Calculated properties

Formula & Space group & Method & Remark & Highest phonon wavenumber at q = 0 (without LO–TO splitting) [cm-1] & measured \\
\hline
Nb3Sb & Pm-3n & PBEsol & without LO-TO splitting & 247 & highest zone-centre phonon 257 cm⁻¹ (single crystal, 283 K, Raman scattering) \\